Computed values

Calculations on TiNiSb in F-43m with rVV10 yield a cell volume per atom of 17.9 Å³ per atom. Experiment gives it a volume of 16.92 Å³/atom (diffraction).

With PBE0, we obtain for NbSbO4 in Pna21 a heat of formation of -2.18 eV per atom.

Calculations on gamma-CuI in F-43m with RPBE yield a static ε_r of 8.5. Experimentally, it has a static permittivity of 6.5.

With SCAN, we obtain for tetragonal CsAuI3 perovskite in I4/mmm, tetragonal a cell volume per atom of 41.7 Å³ per atom. When it is measured, the volume is 41.49 Å³/atom (297 K, diffraction).

Calculations on cubic perovskite LiBaF3 (r2SCAN-optimized structure) with HSE06, changed by as much as spin-orbit coupling changes the semilocal one yield a calculated bandgap of 8.70 eV. Experimentally, it has an optical gap of 10.08 eV (single crystal, VUV absorption edge).

With r2SCAN0, we obtain for beta-GaS in P63/mmc a bulk elastic modulus of 26 GPa. In experiments on GaS (P63/mmc), the bulk modulus is 37 GPa.

With AM05, we obtain for orthorhombic LaScO3 in Pnma, orthorhombic a calculated bandgap of 3.93 eV. As measured, it has a band gap of 6.0 eV (onset of optical conductivity).

With rev-vdW-DF2, we obtain for CrC6O6 in Pnma, orthorhombic a lattice parameter a of 11.542 Å, a lattice parameter b of 10.935 Å and a c of 6.215 Å. Experimentally, CrC6O6 (Pnma) has a = 11.769, b = 11.092, c = 6.332 Å (diffraction, on the paper's own axes).

Calculations on B1 NaCl with optB86b-vdW yield a longitudinal sound velocity of 4.71 km s⁻¹, a transverse acoustic velocity of 2.75 km s⁻¹ and a θ_D of 320 K. When it is measured, the longitudinal speed of sound is 4550 m/s (halite), the transverse speed of sound is 2.7 km/s (298 K) and the Debye temperature is 280 K (halite).

With LAK, we obtain for iseite (Mn2Mo3O8) a cell volume per atom of 11.7 Å³ per atom. When Mn2Mo3O8 (P63mc) is measured, the volume is 11.50 Å³/atom (diffraction).

Calculations on beta-K3AlF6 with BEEF-vdW, with its ensemble's spread yield a heat of formation of -3.31 eV per atom. In experiments on K3AlF6 (I41/a), the formation enthalpy is -3358.1 kJ/mol.

Calculations on β-K2CrO4 with HSE06+D3 yield a cell volume per atom of 16.0 Å³ per atom. Experimentally, it has a volume of 16.84 Å³/atom (diffraction).